Calculated properties

[PBEsol] gray antimony (Sb), (0001) surface, slab thickness = 7.4 Å (remark: doubtful: the k-mesh, or the interpolation on it, may be too coarse): E_vac − E_F = 4.37 eV [observed: Sb (R-3m): work function = 4.55 eV (polycrystal, preferred literature value)]
[PBEsol] Cd3S5Zn2 (Cm): cell volume per atom = 22.4 Å^3/atom
[r2SCAN+rVV10] CoCu4Ni2Pt (P4/mmm): net magnetic moment μ = 0.37 μB/atom
[HSE06] Al2NP (P3m1), (11-20) surface, 5.2 Å film: calculated min. direct gap = 2.534 eV
[PBE] beta-Sn3N4 (P63/m), (0001) surface, 3.5 Å film: calculated VBM–CBM gap = 1.14 eV [observed: bulk Sn3N4 (γ, spinel, Fd-3m): band gap = 1.55 eV]
[PET-OMat-S (machine-learned potential)] AgIn3 (P63/mmc), Mn substituting for Ag, 1 in 6: ΔE_sub = 0.93 eV
[PBEsol+D3(BJ)] chalcopyrite CuGaTe2, selenium-on-tellurium substitution (SeTe), 1 in every 16 substituted (remark: doubtful: it includes the strain energy of another functional's geometry): ΔE_sub = -0.36 eV
[TPSS] (110) zinc-blende InN surface, slab thickness = 12.5 Å: calculated min. direct gap = 0.350 eV [observed: bulk InN (zincblende, F-43m): band gap = 0.61 eV (direct)]
[r2SCAN] (110) Ba2H6Pt surface (Cmce), slab thickness = 8.2 Å: electron affinity = 1.49 eV
[HSE06@PBE] AlInO3 (R3m): calculated VBM–CBM gap = 3.88 eV
[r2SCAN] B4HfMg (Pmmm), neutral antisite magnesium on the hafnium sublattice (MgHf), vs. pure elements, 24 atoms/cell: defect formation enthalpy ΔH_f = 2.43 eV
[r2SCAN] GdVO4 (I41/amd): maximum site-projected spin moment = 6.887 μ_B
[PBE] (111) fcc Co surface, slab thickness = 4.1 Å: calculated VBM–CBM gap = 0.00 eV [observed: bulk Co (A1, Fm-3m): band gap = 0 eV (metallic, no gap)]
[LDA] Hg3S3SeZn (Pm): calculated VBM–CBM gap = 0.00 eV
[PBEsol] (100) GeO4Si surface (Pmn21), slab thickness = 4.2 Å: electron affinity = 6.92 eV
[PBEsol] FeB-type TiSi (Pnma), (100) surface, 9.7 Å film: surface energy γ = 2.59 J/m^2
[r2SCAN] Mo2CoS4 (C2/m): enthalpy of formation = -0.74 eV atom⁻¹
[optB88-vdW] Mo2S5SeTa (Cm), 2D sheet, number of layers: 1 (remark: doubtful: it includes the strain energy of another functional's geometry): enthalpy of formation = -0.97 eV atom⁻¹
[PBEsol] CoNiPt (I4mm), neutral antisite platinum on the cobalt sublattice (PtCo), 27-atom host supercell: average outward displacement of the defect's nearest neighbors = 0.056 angstrom, largest displacement of a host atom = 0.132 angstrom
[PBEsol] (110) half-Heusler AsMnNi surface, slab thickness = 10.0 Å: N(E) within ~0.2 eV of E_F = 0.389 states/eV per atom, maximum site-projected spin moment = 3.813 μ_B
[PBE+D3(BJ)] AlInK2Te4 (I-42m): longitudinal wave velocity of the polycrystalline aggregate = 2.978 km s⁻¹, polycrystalline transverse sound velocity = 1.756 km s⁻¹, Debye temperature from elastic constants = 181.8 K
[r2SCAN+D3(BJ)] NbO4Y (P2/c), neutral native yttrium interstitial (Y_i), 24-atom host supercell: net μ_spin per cell = 1 μ_B, maximum site-projected spin moment = 0.242 μ_B
[PBE] Pd: cell volume per atom = 15.3 Å^3/atom [observed: volume = 14.71 Å³/atom (diffraction)]
[PBE] (110) NNaO2 surface (Imm2), slab thickness = 5.9 Å: electron affinity = 3.02 eV